Calculated properties

When barium orthogermanate (Ba2GeO4) [I4/mmm, tetragonal] (in the Ba2SnO4 lattice) is calculated with AM05, the calculated VBM–CBM gap is 2.06 eV.
When NaHF2 [R-3m] is calculated with DFT (PBEsol), the formation energy from the elements is -2.29 eV per atom. In experiments on it, the formation enthalpy is -920.5 kJ/mol (298.15 K, evaluated thermochemical table).
When antifluorite Rb2S [Fm-3m] (+2.25% uniaxial strain along [001], other dimensions held) is calculated with DFT (PBE), the electron effective mass m* is 0.34 m₀.
We ran SCAN on rock-salt MgSe [Fm-3m] and found that its average volume per atom is 20.3 Å³/atom.